With rev-vdW-DF2, we obtain for Nb3Se2Te4 [P3m1] (at 1 GPa) a mean atomic volume of 26.0 Å^3/atom.
Calculations on cubic Mg₃HgS₄ [P4̄3m, no. 215] (pressurized to 2 GPa) with PET-MAD-S 1.6 (machine-learned potential) yield a mean atomic volume of 22.7 Å^3/atom.
With PET-OMat-S (machine-learned potential), we obtain for antifluorite Na₂Se a mean atomic volume of 26.8 Å^3/atom. In experiments on it, the volume is 26.31 Å³/atom (diffraction).
With DFT-HSE06, we obtain for L12 PtPd3 [Pm-3m] (-1% biaxial strain in the (001) plane) a mean atomic volume of 14.9 Å^3/atom.
Calculations on triclinic Cr₈AlIn [P1̄, no. 2] with r2SCAN-L (remark: not the ground state; doubtful) yield a mean atomic volume of 12.4 Å^3/atom.
Calculations on trigonal BaSi₂ (uniaxial strain ε = -0.8% along [112̄0]) with DFT (LDA) yield a mean atomic volume of 24.0 Å^3/atom. Experimentally, unstrained BaSi2 (P-3m1) has a volume of 25.20 Å³/atom (diffraction).
Calculations on Ga3AlN2SbP [Cm] with DFT-r2SCAN yield a mean atomic volume of 16.8 Å^3/atom.
With DFT-HSE06, we obtain for BaAlIn3 [I4mm] a mean atomic volume of 28.5 Å^3/atom.
Calculations on tetragonal MgGa₂GeN₄ [I4̄2m, no. 121] with WC yield a mean atomic volume of 11.8 Å^3/atom.
Calculations on trigonal InGa₂Al₃Sb₆ [P3m1, no. 156] (+1% isotropic strain within the (112̄0) plane) with DFT-HSE06 yield a mean atomic volume of 30.6 Å^3/atom.
With EAM (force field), we obtain for monoclinic CoCu₄ [C2/m, no. 12] a mean atomic volume of 11.7 Å^3/atom.
With DFT-PBEsol, we obtain for triclinic Cu₃Ag₃O₂ [P1, no. 1] a mean atomic volume of 12.7 Å^3/atom.
With DFT (LDA), we obtain for Pb4HgSTe4 [R3m] a mean atomic volume of 38.3 Å^3/atom.
With PET-OMAD-S (machine-learned potential), we obtain for orthorhombic CaCuZn₂Sn [Fmm2, no. 42] a mean atomic volume of 19.3 Å^3/atom.
Calculations on Sc2In2AlN5 [R-3m] (at 1.5 GPa) with DFT-r2SCAN yield a mean atomic volume of 11.2 Å^3/atom.
Calculations on triclinic PdAu₄In [P1̄, no. 2] with DFT-r2SCAN yield a mean atomic volume of 17.5 Å^3/atom.
Calculations on monoclinic PbCd₃Te₄ [Cm, no. 8] with DFT-r2SCAN yield a mean atomic volume of 35.9 Å^3/atom.
With DFT-r2SCAN, we obtain for monoclinic B₄As₃P [Cm, no. 8] a mean atomic volume of 13.2 Å^3/atom.
With PET-MAD-S 1.6+D3(BJ) (machine-learned potential), we obtain for SnPtS2Se2 [C2/m] (-0.8% uniaxial strain along [001]) a mean atomic volume of 22.8 Å^3/atom.
With r2SCAN+SOC, we obtain for rhombohedral BaSrRhGe [R3m, no. 160] a mean atomic volume of 35.3 Å^3/atom.
With DFT-r2SCAN, we obtain for tetragonal zircon BiVO₄ [I4₁/amd, no. 141] a mean atomic volume of 14.3 Å^3/atom. As measured, BiVO4 (I41/amd) has a volume of 14.63 Å³/atom (diffraction).
Calculations on Li2MgGeSe3S [P1] with optB88-vdW yield a mean atomic volume of 24.2 Å^3/atom.
With DFT-HSE06, we obtain for trigonal ZnIr₂Sn₂ [P3̄m1, no. 164] a mean atomic volume of 18.0 Å^3/atom.
Calculations on trigonal MgCd₂S₂Te [P3m1, no. 156] (pressurized to 6 GPa) with PET-OMAD-S (machine-learned potential) yield a mean atomic volume of 24.5 Å^3/atom.